Simulation summary

Measurements on unstrained ZnTe (F-43m) find a band gap of 2.26 eV (bulk). Calculations on hexagonal zinc telluride in P6_422 (under biaxial strain of -2.4% in the (11-20) plane) with HSE06 yield a calculated energy gap of 1.24 eV.

Calculations on Mg4Mn4Si3Ge in I4mm with r²SCAN (remark: not the ground state) yield an atomic volume of 15.9 Å³ per atom.

With rVV10, we obtain for monoclinic Cd2MnI5Cl in Cm (-3% strain applied along the [100] axis) (remark: without LO-TO splitting) a top zone-centre optical mode of 200 cm^-1.

With evGW0@r2SCAN, we obtain for trigonal ordered Mg0.25Cd0.75Te in P3m1 a calculated energy gap of 2.14 eV.

Calculations on hexagonal RbYS2 in P6_3/mmc (under biaxial strain of +1.5% in the (10-10) plane) with HSE06 yield a minimum optical phonon frequency ω_min at the Γ point (imaginary modes negative) of 41.91 cm^-1.

Calculations on tetragonal ordered Mg0.25Hg0.75S in I-42m with r²SCAN yield an average electron effective mass of 0.10 m0.

Calculations on monoclinic Sr2AuBiO6 in C2/m with PBEsol (remark: doubtful) yield an average electron effective mass of 0.69 m0.

In the lab, AgAlS2 (P3m1) shows a volume of 18.14 Å³/atom (diffraction). Calculations on AgAlS2 in P3m1 with r²SCAN yield an atomic volume of 18.3 Å³ per atom.

With r²SCAN, we obtain for tetragonal VAgZn2 in P4/mmm a resistivity–mean free path product in the basal plane of 11.53 10⁻¹⁶ Ω m² and a ρ × λ parallel to the c axis of 14.63 10⁻¹⁶ Ω m².

Calculations on cubic NbNiSn in F-43m with TM yield an atomic volume of 17.5 Å³ per atom.

Calculations on monoclinic HfZrS3Se in Pm with HSE06+D3 yield a calculated smallest direct gap of 1.719 eV.

Calculations on CaBiS2Br in C2/m with PBEsol yield an ε(0) of 20.9.

With PET-MAD-S 1.6 (machine-learned potential), we obtain for monoclinic CaMo2O5 in P2_1/m (under biaxial strain of -1.5% in the (100) plane) an atomic volume of 12.8 Å³ per atom.

With r²SCAN, we obtain for tetragonal BaSr3Sb2O in I4mm an average electron effective mass of 0.23 m0.

With PET-MAD-S 1.6 (machine-learned potential), we obtain for cubic Ta7Ir in Pm-3 (remark: without LO-TO splitting) a top zone-centre optical mode of 226 cm^-1.

With SevenNet-l3i5 (machine-learned potential), we obtain for BeZnGe2Bi4 in I-4 an elastic stiffness constant C44 of 8.67 GPa, a polycrystalline Poisson's ratio ν (Hill average) of 0.401, an isotropic aggregate V_P of 2.666 km/s, a v_t (polycrystal) of 1.086 km/s and a θ_D from elastic constants of 116.7 K.

Calculations on tetragonal V2CuSi in P4/mmm with HSE06 yield an atomic volume of 12.4 Å³ per atom.

With Stillinger-Weber (force field), we obtain for orthorhombic CdZn3Se3Te in Pmm2 (remark: without LO-TO splitting) a top zone-centre optical mode of 319 cm^-1.

Experiment gives FeSnF6 (R-3) a volume of 14.09 Å³/atom (diffraction). With PBEsol, we obtain for FeSnF6 in R-3 an atomic volume of 14.2 Å³ per atom.

Calculations on trigonal TiV2S4Se2 in P-3m1 with LDA yield a calculated energy gap of 0.00 eV.

With vdW-DF-cx, we obtain for rhombohedral MgLaCuAu in R3m (with the lattice vectors of MgLaPtAu) a N(E) within ~0.2 eV of E_F of 0.659 states/eV per atom and a Fermi-surface average of v_F of 4.953 10⁵ m/s.

Calculations on cubic CsRbKP in F-43m with LDA (VWN) yield a calculated smallest direct gap of 0.901 eV.

With r²SCAN, we obtain for monoclinic NaLi2Nb3O6 in Cm an atomic volume of 10.2 Å³ per atom.

With PBEsol, we obtain for monoclinic Hg2Zn2Se3Te in Cm (under biaxial strain of +1.2% in the (001) plane) an atomic volume of 27.1 Å³ per atom.